Simulation summary

## TlSbTe2 (space group R-3m)
DFT (PBEsol) results
remark: without LO-TO splitting
top zone-centre optical mode: 134 cm-1

## rutile SnO2 (space group P42/mnm), +3% biaxial strain in the (001) plane
DFT (PBEsol) results
remark: without LO-TO splitting
top zone-centre optical mode: 684 cm-1
experiment: unstrained SnO2 (rutile, P42/mnm): highest zone-centre phonon 779.2 cm⁻¹ (powder, Raman)

## LiPtAl$_2$ (space group Fm$\bar{3}$m, #225)
PET-OMAD-S (machine-learned potential) results
remark: without LO-TO splitting
top zone-centre optical mode: 418 cm-1

## B1 lithium chloride, under an applied pressure of 7.5 GPa
PET-OMAD-S (machine-learned potential) results
remark: without LO-TO splitting
top zone-centre optical mode: 290 cm-1
experiment: LiCl (Fm-3m): highest zone-centre phonon 201 cm⁻¹ (film, far-infrared transmission)

## MgCN2 (space group R-3m)
PET-OMAD-S (machine-learned potential) results
remark: without LO-TO splitting
top zone-centre optical mode: 2123 cm-1

## cubic BAs (space group F-43m), at 6 GPa
DFT (PBEsol) results
remark: without LO-TO splitting
top zone-centre optical mode: 721 cm-1
experiment: BAs (zinc blende, F-43m) at ambient pressure: highest zone-centre phonon 698 cm⁻¹ (single crystal, 294 K, Raman spectroscopy)

## WV$_2$Ru (space group Fm$\bar{3}$m, #225)
DFT (PBE) results
remark: without LO-TO splitting
top zone-centre optical mode: 260 cm-1

## ZrSiC2 (space group P3m1)
PET-OMat-S (machine-learned potential) results
remark: without LO-TO splitting
top zone-centre optical mode: 762 cm-1

## hcp titanium
DFT-LDA results
remark: without LO-TO splitting
top zone-centre optical mode: 219 cm-1

## GaAl2PSb2 (space group Cm)
PET-OMAD-S (machine-learned potential) results
remark: without LO-TO splitting
top zone-centre optical mode: 400 cm-1

## magnesium antimonide (space group P$\bar{3}$m1, #164)
DFT-LDA results
remark: without LO-TO splitting
top zone-centre optical mode: 251 cm-1

## half-Heusler yttrium platinum bismuthide
DFT (PBEsol) results
remark: without LO-TO splitting
top zone-centre optical mode: 164 cm-1